Computed values

In experiments on MgZn2O3 (alloy, P63mc), the band gap is 3.99 eV (film, optical transmission). HSE06@PBE gives MgZn2O3 [I-4m2] (+1% biaxial strain in the (100) plane) a computed lowest direct bandgap of 3.165 eV.
PBE gives β-PdBi a DOS within ~0.4 eV of EF of 0.469 states/eV per atom.
LDA gives AlB3N4 [No. 187] an E_form of -0.82 eV per atom.
PBE gives GaAlN2 [P3m1] a hole effective mass mh* harmonically averaged over directions of 0.659 mₑ.
LDA gives cubic barium zirconate (remark: doubtful) a hole effective mass mh* harmonically averaged over directions of 1.171 mₑ.
PBE predicts that ordered Sc0.75In0.25N [No. 166] has a hole effective mass mh* harmonically averaged over directions of 0.403 mₑ.
PBE gives SnBi [Cmce] (-2.25% uniaxial strain along [010], other dimensions held) a mean nearest-neighbor separation of 3.212 Å, a shortest Sn–neighbor distance in the first coordination shell of 3.104 Å and a distance from tin to the furthest atom in its first coordination sphere of 3.681 Å.
B3LYP gives yttrium scandate [No. 156] a computed lowest direct bandgap of 5.894 eV.
EAM (force field) predicts that Fe2Co2Ni [I4mm] (remark: without LO-TO splitting) has a highest optical phonon frequency at Γ of 284 cm-1.
PBEsol gives ordered Ge0.5Si0.5O2 [No. 4] (under uniaxial strain of +0.8% in the [001] direction) (remark: doubtful) a hole effective mass mh* harmonically averaged over directions of 2.774 mₑ.
MACE-MPA-0 (machine-learned potential) gives BaCaYBiO6 [F-43m] a mean atomic volume of 16.1 Å³ per atom.
Experiment gives SiC (P3m1) a volume of 10.34 Å³/atom (diffraction). PBEsol predicts that silicon carbide [No. 160] has a mean atomic volume of 10.5 Å³ per atom.
In the lab, HfSiO4 (I41/amd) shows a volume of 10.73 Å³/atom (diffraction). MACE-MPA-0 (machine-learned potential) gives hafnium silicate [No. 26] a mean atomic volume of 17.4 Å³ per atom.
PBEsol predicts that ordered W0.5Mo0.5N [No. 25] has a DOS within ~0.2 eV of EF of 0.508 states/eV per atom and a Fermi-surface average of vF of 5.614 10⁵ m/s.
PBEsol gives NiAs-type SnPt (under uniaxial strain of -2% in the [11-20] direction) a minimum optical phonon frequency ω_min at the Γ point (imaginary modes negative) of 76.49 cm-1.
MACE-MPA-0 (machine-learned potential) predicts that Al2Ta5C3 [No. 166] has a mean atomic volume of 13.6 Å³ per atom.
MACE-MPA-0 (machine-learned potential) gives ordered W0.5Mo0.5Al5 [No. 149] (remark: without LO-TO splitting) a highest optical phonon frequency at Γ of 325 cm-1.
PBE gives NbSF2 [No. 123] (remark: doubtful: it includes the strain energy of another functional's geometry) an E_form of -2.07 eV per atom.
PBE predicts that AlBN2 [No. 156] has a mean atomic volume of 8.4 Å³ per atom.
r²SCAN+rVV10 gives a nanosheet of SnPbSe3 (uniaxially strained in-plane by +2.4%, normal to a shortest lattice vector, remaining dimensions unchanged) (remark: doubtful) a work function Φ of 6.04 eV.
LDA predicts that SnMg [No. 166] has a mean atomic volume of 22.8 Å³ per atom.
LDA predicts that Be2CaAs2 [No. 164] has an elastic modulus C33 of 155.7 GPa, an elastic modulus C44 of 38.84 GPa, a Poisson's ratio (Voigt–Reuss–Hill average) of 0.235, a longitudinal wave velocity of the polycrystalline aggregate of 6.019 km s⁻¹, a transverse acoustic velocity vT in polycrystalline form of 3.544 km s⁻¹ and a Debye temperature from elastic constants of 456.6 K.
rev-vdW-DF2 predicts that Zn2Si2S3Te3 [C2/m] has an E_form of -0.27 eV per atom.
MACE-MPA-0 (machine-learned potential) gives Sn2Au3Cu3 [No. 187] a bulk modulus of 89 GPa.
LDA predicts that ordered Si0.5Ge0.5 [No. 44] has a transverse acoustic velocity vT in polycrystalline form of 3.907 km s⁻¹ and a Debye temperature from elastic constants of 468.8 K.
LDA gives ruthenium monosilicide [No. 187] a DOS within ~0.2 eV of EF of 0.562 states/eV per atom and a Fermi-surface average of vF of 6.640 10⁵ m/s.
PBEsol gives HfCaO2S [No. 123] an E_form of -2.68 eV per atom.
PET-OMat-S (machine-learned potential) predicts that Al4Cu2NiPt [No. 25] (under +4.5% shear between [001] and [010]) has a ΔE vs. the undeformed cell of 2.190 meV atom⁻¹ and a shearing stress of 1.202 GPa.
PET-OMAD-S (machine-learned potential) gives GaCuBTe4 [No. 82] a bulk modulus of 43 GPa.
MS2 predicts that bismuth vanadate [No. 65] (remark: doubtful: it includes the strain energy of another functional's geometry) has an E_form of -1.76 eV per atom.
PBE predicts that Sn3Ge5C2 [Imm2] (-3% biaxial strain in the (001) plane) has a distance from germanium to the furthest atom in its first coordination sphere of 2.621 Å and a (001) out-of-plane strain of 3.000 %.
PBEsol gives ZnHgSSe [R3m] (-1% uniaxial strain along [11-20]) a lattice constant a of 4.076 Å, a c of 20.00 Å, a density of 6.577 g/cm^3, a mean nearest-neighbor separation of 2.402 Å, a shortest Zn–neighbor distance in the first coordination shell of 2.305 Å and a distance from zinc to the furthest atom in its first coordination sphere of 2.473 Å.